First-principles data

| formula | symmetry | case | lab value | method | remark | highest optical phonon frequency at Γ [cm⁻¹] |
|---|---|---|---|---|---|---|
| zirconium molybdenum silicide ZrMoSi4 | P2 | - | - | MACE-MPA-0 (machine-learned potential) | without LO-TO splitting | 377 |
| Ge7Sn | P3m1 | +3% biaxial strain in the (0001) plane, other dimensions held | Ge0.875Sn0.125 (alloy, diamond cubic, biaxially strained, Fd-3m): highest zone-centre phonon = 295 cm⁻¹ (film, 125 K, Raman spectroscopy) | DFT-PBE | without LO-TO splitting | 260 |
| yttrium gallium aluminum nitride YGaAlN3 | Imm2 | - | - | DFT-PBE | without LO-TO splitting | 603 |
| cubic tin monophosphide | - | - | - | DFT-PBEsol | without LO-TO splitting | 140 |
| Cd6SSe2Te3 | Cm | - | - | Stillinger-Weber (force field) | without LO-TO splitting | 341 |
| indium gallium antimonide InGaSb2 | P3m1 | - | - | MACE-MPA-0 (machine-learned potential) | without LO-TO splitting | 196 |
| La2TiFeO6 | P4/mmm | - | - | PET-OMat-S (machine-learned potential) | without LO-TO splitting | 665 |
| Ga2AlAs2P | I-4m2 | - | - | DFT-PBE | without LO-TO splitting | 377 |
| intermetallic SrAl4 | I4/mmm | uniaxially strained by +3% along [001], zero transverse strain | - | DFT-PBE | without LO-TO splitting | 330 |
| cubic diamond (carbon) | - | ε_[001] = -2%, uniaxial | unstrained C (diamond, Fd-3m): highest zone-centre phonon = 1332 cm⁻¹ (single crystal, Raman) | LCBOP (force field) | without LO-TO splitting | 1236 |
| MgZnSiO4 | I212121 | - | - | rigid-ion Morse (force field) | without LO-TO splitting | 901 |
| ZnSiN2 (zinc silicon nitride) | P3m1 | (0001) plane strained biaxially by +0.75% | - | DFT-PBEsol | without LO-TO splitting | 991 |